HSE06+D3 gives CO2 (Pbcn) (-0.75% biaxial strain in the (100) plane) a calculated minimum vertical band gap of 8.361 eV.

HSE03 gives PbGe2F6 (C2/m) a calculated minimum vertical band gap of 4.393 eV.

rVV10 gives YHCl2 (P6_3/mmc) (under uniaxial strain of +1% in the [1-100] direction, other dimensions fixed) a calculated minimum vertical band gap of 3.983 eV.

TPSSh predicts that double perovskite Sr2AlTaO6 (Fm-3m) (+1% uniaxial strain along [110]) has a calculated minimum vertical band gap of 4.540 eV and a 50th-percentile optical transition energy of 10.32 eV.

DFT (LDA) gives Sr4CrFeO6 (C2/m) (under uniaxial strain of +1.6% in the [001] direction, other dimensions fixed) (remark: doubtful: the gap is so narrow that the bands may be crossed or inverted) a calculated minimum vertical band gap of 0.075 eV.

DD-RSH-CAM predicts that C14H4Br10 (P-1) has a calculated minimum vertical band gap of 5.297 eV.

r²SCAN+D3(BJ) gives C6H4Br2O2Se (Pc) (at p = 0.5 GPa) a calculated minimum vertical band gap of 3.200 eV.

hybrid DFT (HSE06) predicts that MgZn4Se4Te (Imm2) (-3.6% isotropic strain within the (001) plane) has a calculated minimum vertical band gap of 2.149 eV.

DFT (PBEsol) gives PbCd4Se5 (R3m) (lattice fixed to that of PbCd4S5) a calculated minimum vertical band gap of 1.123 eV.

DSH gives C6H4Br2O2Te (Pc) (lattice fixed to that of C6H4Br2O2Se) a calculated minimum vertical band gap of 4.433 eV.

HSE06+D3 gives beta-acetonitrile (C2H3N) (+4.5% axial strain in the [010] direction) a calculated minimum vertical band gap of 8.374 eV, a strain energy Es of 0.385 meV/atom and a uniaxial stress σ (positive in tension) of 0.559 GPa.

hybrid DFT (HSE06) gives anti-Ruddlesden–Popper Ca4Bi2O (+4.5% isotropic strain within the (100) plane) a calculated minimum vertical band gap of 1.256 eV, a strain energy Es of 30.04 meV/atom and a ⟨σ∥⟩ (tension positive) of 3.853 GPa.

DFT (LDA) gives Sn2SeTe (Cm) (-1% axial strain in the [100] direction) a calculated minimum vertical band gap of 0.662 eV.

DSH predicts that SeS (P1) has a calculated minimum vertical band gap of 3.329 eV.

HSE06+D3 gives BiSeI (P2_1/m) a calculated minimum vertical band gap of 2.203 eV and a 50th-percentile optical transition energy of 4.532 eV. As measured, BiSeI (Pnma) has a smallest direct gap of 1.39 eV (film, room-temperature photoluminescence peak).

HSE06+D3(BJ) predicts that HfO3 (Cmcm) has a calculated minimum vertical band gap of 5.534 eV and a 50th-percentile optical transition energy of 11.97 eV.